Computed values

[PET-OMat-S (machine-learned potential)] CuMg₂CdO₄ (Pm): incompressibility = 104 GPa
[PET-OMat-S (machine-learned potential)] PbSn₂Si₅ (Pm): incompressibility = 57 GPa
[MACE-MPA-0 (machine-learned potential)] AlGa₂SbAs₂ (P3m1): incompressibility = 55 GPa
[SevenNet-l3i5+D3(BJ) (machine-learned potential)] Al₄TeSe₂S (P3m1): incompressibility = 23 GPa
[SevenNet-l3i5 (machine-learned potential)] CaF2-type cobalt disilicide: incompressibility = 182 GPa; vs experimental value: CoSi2 (Fm-3m): bulk modulus = 158 GPa (298 K, 660 Å film on Si(100), from fitted C11 and C12, Brillouin scattering)
[PET-OMAD-S (machine-learned potential)] HfSr₂GeO₆ (Fm3̄m), pressure: 5 GPa: incompressibility = 199 GPa
[DFT (PBE)] ZnMg₃O₄ (P2/m): incompressibility = 153 GPa
[PET-OMat-S (machine-learned potential)] Ge₂SeTe (R3̄m): incompressibility = 52 GPa; vs experimental value: Ge2SeTe (alloy, R3m): bulk modulus = 43 GPa (synchrotron powder XRD in a diamond anvil cell)
[DFT-LDA] AlGaAsSb (Pmm2): incompressibility = 64 GPa
[DFT (PBE)] cubic calcium zirconate: incompressibility = 155 GPa; vs experimental value: CaZrO3 (Pnma): bulk modulus = 154 GPa (high-pressure diffraction)
[PBE+D3(BJ)] wurtzite ZnO (P63mc): incompressibility = 136 GPa; vs experimental value: bulk modulus = 139 GPa (wurtzite, low-temperature limit)
[MACE-MPA-0+D3(BJ) (machine-learned potential)] Al2NP (P3m1): incompressibility = 124 GPa
[PET-OMat-S (machine-learned potential)] Al₃CuCo (P3m1): incompressibility = 120 GPa
[Stillinger-Weber (force field)] Cd₃HgS₂Te₂ (P3m1): incompressibility = 50 GPa
[DFT (PBEsol)] SnHf₂SiO₈ (I4̄m2): incompressibility = 212 GPa
[DFT (PBEsol)] AuCa₆SiN₂ (Fm3̄m), with the lattice vectors of Ca₆SiGeN₂: incompressibility = 62 GPa